Cd5S2Se2Te (Imm2) | PET-MAD-S 1.6 (machine-learned potential) (remark: without LO-TO splitting) | top zone-centre optical mode 265 cm⁻¹
ZnHgSeTe (P3m1), +3% biaxial strain in the (001) plane | PET-OMAD-S (machine-learned potential) (remark: without LO-TO splitting) | top zone-centre optical mode 209 cm⁻¹
rhombohedral Lu₂SnSe (R3̄m) | r2SCAN (remark: without LO-TO splitting) | top zone-centre optical mode 171 cm⁻¹
monoclinic K₂Li₂TiSe₄ (C2/m) | PET-OMat-S (machine-learned potential) (remark: without LO-TO splitting) | top zone-centre optical mode 423 cm⁻¹
rhombohedral FrRb₂Ag₃P₂ (R3̄m) | PET-MAD-S 1.6 (machine-learned potential) (remark: without LO-TO splitting) | top zone-centre optical mode 303 cm⁻¹
tetragonal CaMg₂Ag₂ (I4/mmm) | PET-MAD-S 1.6 (machine-learned potential) (remark: without LO-TO splitting) | top zone-centre optical mode 282 cm⁻¹
monoclinic AsSAt (P2₁/m) | PBEsol (remark: without LO-TO splitting) | top zone-centre optical mode 314 cm⁻¹
Mn (R-3m), at 5 GPa | HSE06 (remark: without LO-TO splitting) | top zone-centre optical mode 285 cm⁻¹
tetragonal TaPdZn₂ (P4/mmm) | PET-OMat-S (machine-learned potential) (remark: without LO-TO splitting) | top zone-centre optical mode 203 cm⁻¹
YInAl2N4 (I-4) | PET-OMAD-S+D3(BJ) (machine-learned potential) (remark: without LO-TO splitting) | top zone-centre optical mode 691 cm⁻¹
BaTiNb2O8 (P-3m1), +3% uniaxial strain along [11-20] | PBEsol (remark: without LO-TO splitting) | top zone-centre optical mode 935 cm⁻¹
rhombohedral CsTaO₃ (R3̄) | PBEsol (remark: without LO-TO splitting) | top zone-centre optical mode 764 cm⁻¹
In2O3 (Pbcn) | r2SCAN+D4 (remark: without LO-TO splitting) | top zone-centre optical mode 625 cm⁻¹ [experiment: In2O3 (cubic bixbyite, Ia-3): highest zone-centre phonon = 628 cm⁻¹ (powder, 300 K, Raman scattering)]
orthorhombic Sn₂Si₂CGe₃ (Amm2), pressure: 8 GPa | PBEsol (remark: without LO-TO splitting) | top zone-centre optical mode 553 cm⁻¹
tetragonal MgAg₂SnTe₄ (I4̄), uniaxial strain ε = -2.4% along [100] | MACE-MPA-0 (machine-learned potential) (remark: without LO-TO splitting) | top zone-centre optical mode 217 cm⁻¹
Y3ZnIn2Al3 (P-62m) | SevenNet-l3i5 (machine-learned potential) (remark: without LO-TO splitting) | top zone-centre optical mode 234 cm⁻¹